{"formula": "cubic ordered Zr0.5Ti0.5Cu", "sg": "Fm-3m", "xc": "r²SCAN", "ΔHf [eV per atom]": -0.1}
{"formula": "monoclinic Ba2GaF7", "sg": "C2/m", "xc": "r2SCAN+rVV10", "ΔHf [eV per atom]": -3.7}
{"formula": "tetragonal manganese(II) oxide", "sg": "I-4m2", "experiment": "MnO (Fm-3m): formation enthalpy -385.2 kJ/mol (powder, tabulated thermochemical value)", "xc": "r2SCANh", "ΔHf [eV per atom]": -2.0}
{"formula": "β-tridymite-type BeF2", "sg": "P63/mmc", "experiment": "BeF2 (alpha): formation enthalpy -1026.8 kJ/mol", "xc": "PBE", "ΔHf [eV per atom]": -3.2}
{"formula": "trigonal Y6NiC3", "sg": "P-3m1", "xc": "r²SCAN", "ΔHf [eV per atom]": -0.3}
{"formula": "NiInCl3", "sg": "I4/mcm", "xc": "r2SCAN+U+rVV10", "ΔHf [eV per atom]": -0.9}
{"formula": "Cu2SnBr6", "sg": "P-1", "xc": "r2SCAN+rVV10", "ΔHf [eV per atom]": -0.6}
{"formula": "Nb2Ni3Ge", "sg": "P63/mmc", "xc": "r²SCAN", "ΔHf [eV per atom]": -0.4}